Calculated properties

| crystal | space group | system | theory | remark | result | experimental value |
|---|---|---|---|---|---|---|
| ScAuTe2 | R-3m | - | LAK | - | hole effective mass m_h* harmonically averaged over directions 0.271 m0 | - |
| Al6PAs4Sb | P3m1, No. 156 | - | hybrid DFT (HSE06) | - | computed band gap 1.21 eV | - |
| ScInS2 | R3m | - | DFT-LDA | - | ΔE_f -1.43 eV/atom | - |
| ZnAg2SiSTe3 | Cm, No. 8 | - | DFT (r2SCAN) | - | V/N 27.4 Å³/atom | - |
| NiHf2S4 | Cm, No. 8 | - | N12 | doubtful: differences from other cells or methods may come from unequal k-meshes, smearings or other settings | highest phonon frequency at q = 0 for the cell used in the calculation 397.6 1/cm | - |
| In4AlAsBi4 | R3m, No. 160 | - | SOGGA | - | ΔE_f 0.10 eV/atom | - |
| SnSr4Te5 | R-3m, No. 166 | - | PET-MAD-S 1.6 (machine-learned potential) | - | V/N 36.6 Å³/atom | - |
| YTaO4 | C2/m | - | PET-OMat-S+D3(BJ) (machine-learned potential) | - | frequency of the lowest Γ-point optical mode (negative values denote imaginary frequencies) 47.71 1/cm; κ_l,avg (300 K) 5.771 W/(m·K); average κ_L at 300 K (isotopically pure) 5.774 W/(m·K) | - |
| Nb5ZrC6 | P4/mmm, No. 123 | - | PET-MAD-S 1.6 (machine-learned potential) | - | bulk elastic modulus 258 GPa | - |
| HfTiNi2W2 | Imm2 | - | SCAN | doubtful: it includes the strain energy of another functional's geometry | ΔH_mix relative to HfTiNi4 (F-43m) and HfTiW4 (F-43m) 162.2 meV atom⁻¹ | - |
| Cu2LuLaO2Se2 | P4mm, No. 99 | uniaxially strained by -2.4% along [100], zero transverse strain | DFT (PBEsol) | doubtful | ⟨ε_∞⟩ 8.603; direction-averaged n(0) 2.933 | - |
| BiYNa2Te4 | P2/m, No. 10 | ε_biax = +2% in the (100) plane | evGW@r2SCAN | - | computed lowest direct band-gap energy E_dir 2.324 eV | - |
| Al6CuPt | P4/mmm, No. 123 | - | PBEsol+SOC | - | near-Fermi-level density of states (DOS, window half-width ≈ 0.2 eV) 0.393 states/eV per atom | - |
| Zn2CaBaGe2 | P-3m1, No. 164 | - | MACE-MPA-0 (machine-learned potential) | - | Voigt–Reuss–Hill shear modulus 22.68 GPa; Hill Young's modulus E_H 57.15 GPa; stiffness matrix element C11 103.7 GPa; stiffness matrix element C12 27.42 GPa; stiffness matrix element C13 36.12 GPa; stiffness matrix element C33 31.44 GPa | - |
| GaAl3Se8 | P1, No. 1 | - | r2SCAN+D4 | - | hole effective mass m_h* harmonically averaged over directions 1.959 m0 | - |
| Ta3Au | Cmmm | - | EAM (force field) | doubtful: it relaxed to a cell whose proportions differ from the given one's by over 8% | V/N 18.2 Å³/atom | Ta3Au (Pm-3n): volume 17.78 Å³/atom (diffraction) |
| RbTlPb2Cl6 | R3 | on the lattice of KTlPb2Cl6 | hybrid DFT (HSE06) | - | computed lowest direct band-gap energy E_dir 3.644 eV | - |
| Ni4Cs2Se3S | Amm2, No. 38 | - | DFT (PBEsol) | - | near-Fermi-level density of states (DOS, window half-width ≈ 0.2 eV) 1.170 states/eV per atom; Voigt–Reuss–Hill shear modulus 16.23 GPa; Hill Young's modulus E_H 42.78 GPa; Hill-averaged Poisson ratio 0.318; polycrystalline longitudinal elastic wave velocity v_l 3.168 km/s; shear sound speed (polycrystalline) 1.636 km/s | - |
| CoCa3C4 | C2/m, No. 12 | ε_biax = +0.5% in the (100) plane | hybrid DFT (HSE06) | - | computed band gap 0.00 eV | - |
| CoV2 | I4/mcm, No. 140 | - | vdW-DF-cx | - | near-Fermi-level density of states (DOS, window half-width ≈ 0.2 eV) 1.117 states/eV per atom | - |
| Ag2Ba2S2Se | C2/m, No. 12 | ε_biax = -1.5% in the (001) plane | hybrid DFT (HSE06) | - | V/N 28.4 Å³/atom | - |
| Sr2Ca2SbBiO | I4mm | +2% uniaxial strain along [001] | DFT (PBEsol) | without LO-TO splitting | highest Γ-point phonon frequency 285 1/cm | - |
| ilmenite-type SnZnO3 | - | - | r2SCAN+rVV10 | - | V/N 11.3 Å³/atom | - |
| Cu3Pt | R-3m | - | vdW-DF-C09 | doubtful: it includes the strain energy of another functional's geometry | ΔE_f -0.04 eV/atom | Cu3Pt (Pm-3m): formation enthalpy -43.2 kJ/mol |
| YAuOS | Cmme | - | MACE-MPA-0+D3(BJ) (machine-learned potential) | - | frequency of the lowest Γ-point optical mode (negative values denote imaginary frequencies) 46.84 1/cm | - |
| Ti4BN3 | Pm-3m, No. 221 | using the Hf4BN3 cell parameters | PET-OMAD-S (machine-learned potential) | - | frequency of the lowest Γ-point optical mode (negative values denote imaginary frequencies) -68.09 1/cm | - |
| ReBa2H7 | Cm, No. 8 | +1.6% (001) biaxial strain, out-of-plane dimension fixed | DFT (PBEsol) | - | frequency of the lowest Γ-point optical mode (negative values denote imaginary frequencies) -35.53 1/cm; ⟨ε_∞⟩ 4.657; direction-averaged n(0) 2.158 | - |
| GaZr2Sb3 | P-4m2, No. 115 | - | r2SCAN-L | - | V/N 22.7 Å³/atom | - |
| Mg2SeTe | P3m1, No. 156 | under an applied pressure of 1.5 GPa | BLYP | - | computed lowest direct band-gap energy E_dir 1.949 eV | - |
| Cu4TiTe4 | I-42m | - | DFT (r2SCAN) | - | frequency of the lowest Γ-point optical mode (negative values denote imaginary frequencies) 63.62 1/cm | - |
| ZnCd3Se4 | R3m, No. 160 | under an applied pressure of 2 GPa | optB88-vdW | - | computed lowest direct band-gap energy E_dir 0.522 eV | - |
| In3SeS | P2/m | - | vdW-DF-cx | doubtful: it includes the strain energy of another functional's geometry | ΔE_f -0.41 eV/atom | - |